Calculated properties

ordered Ge0.5Si0.5P [P3m1, trigonal] (at 1 GPa) was studied in HSE06, where its computed smallest direct gap equals 1.623 eV.
Within B3PW91, CuLiBr2 [P-4m2, tetragonal] (-0.75% biaxial strain in the (001) plane) is found to have a computed smallest direct gap of 3.076 eV.
Experimentally, RuS2 (Pa-3) has a smallest direct gap of 1.85 eV. Within r²SCAN, pyrite-type RuS2 [Pa-3] is found to have a computed smallest direct gap of 1.030 eV.
AlInO3 [R3c, rhombohedral] (on the lattice of InGaO3) was studied in HSE06, where its computed smallest direct gap equals 3.411 eV.
When ThOS (P4/nmm) is measured, the optical gap is 2.22 eV (at an unstated temperature, by optical absorption, on a single crystal). Within PBE0, ThOS [P4/nmm, tetragonal] is found to have a computed smallest direct gap of 2.637 eV.
Ge2SiN4 [I-42d, tetragonal] (-0.75% biaxial strain in the (100) plane) was studied in LAK, where its computed smallest direct gap equals 3.753 eV.
Within PBE0, AgCuHgI4 [P222] (+2.4% biaxial strain in the (100) plane) is found to have a computed smallest direct gap of 1.648 eV.
Within GLLB-SC, a sheet of GeTe is found to have a computed smallest direct gap of 0.951 eV.
When In0.5Al0.5N (alloy, wurtzite, P63mc) is measured, the optical gap is 2.56 eV (film, sputtered on sapphire, degenerate n-type 10^20-10^21 cm-3, Burstein-Moss shifted). Within GW (G₀W₀@PBE), ordered In0.5Al0.5N [P3m1, trigonal] is found to have a computed smallest direct gap of 1.240 eV.
Measurements on ZrO2 (P21/c) find a smallest direct gap of 5.3 eV (monoclinic, electron energy loss spectroscopy). baddeleyite (ZrO2) was studied in GLLB-SC, where its computed smallest direct gap equals 6.688 eV.
An ultrathin sheet of Bi3Tl2Pt4I3 was studied in PBE, where its computed smallest direct gap equals 1.170 eV.
ordered Al2S1.5Se1.5 [P2/m, monoclinic] (+1.5% uniaxial strain along [100]) was studied in LDA (VWN), where its computed smallest direct gap equals 0.563 eV.
Experiment gives Ga0.75Al0.25As (alloy, F-43m) a band gap of 1.81 eV (film, 300 K, direct, reflectivity). Within HSE06@PBE, Ga3AlAs4 [Pmm2] (-2% biaxial strain in the (100) plane) is found to have a computed smallest direct gap of 1.623 eV.
Mo2WSi6 [C222, orthorhombic] was studied in PBE0, where its computed smallest direct gap equals 1.784 eV.
ordered Hf0.5Zr0.5Se2 [Pc, monoclinic] was studied in r2SCAN+rVV10, where its computed smallest direct gap equals 1.244 eV.
CsICl2 [R-3m] was studied in HSEsol, where its computed smallest direct gap equals 3.624 eV.
Experimentally, Cd0.5Zn0.5S0.5Se0.5 (wurtzite, P63mc) has a band gap of 2.43 eV (film, 300 K, optical transmission). CdZnSSe [P3m1] (-0.5% biaxial strain in the (0001) plane) was studied in HSE06@PBE, where its computed smallest direct gap equals 1.998 eV.
Zn3Cd2MgO6 [Cm, monoclinic] (+2.4% biaxial strain in the (100) plane) was studied in HSE06@PBE, where its computed smallest direct gap equals 2.090 eV.
La2ScInO6 [P21/c] (+3.38% shear strain between [010] and [001]) was studied in LAK, where its computed smallest direct gap equals 4.454 eV.
Within PBEsol, ordered Hf0.5Ti0.5O2 [I-4m2, tetragonal] (-1% uniaxial strain along [001]) is found to have a computed smallest direct gap of 2.501 eV.
CsRbFCl [P4mm] was studied in HSE06@PBE, where its computed smallest direct gap equals 6.316 eV.
Within PBE, an ultrathin sheet of SbScSeTe2 is found to have a computed smallest direct gap of 0.900 eV.
An ultrathin sheet of PtS2 (+2.4% biaxial strain in its plane) was studied in rSCAN, where its computed smallest direct gap equals 1.938 eV.
Measurements on unstrained LaGaO3 (orthorhombic perovskite, Pnma) find a band gap of 4.4 eV. Within PW91, rhombohedral LaGaO3 [R-3c, rhombohedral] (+2.4% biaxial strain in the (0001) plane, other dimensions held) is found to have a computed smallest direct gap of 2.773 eV.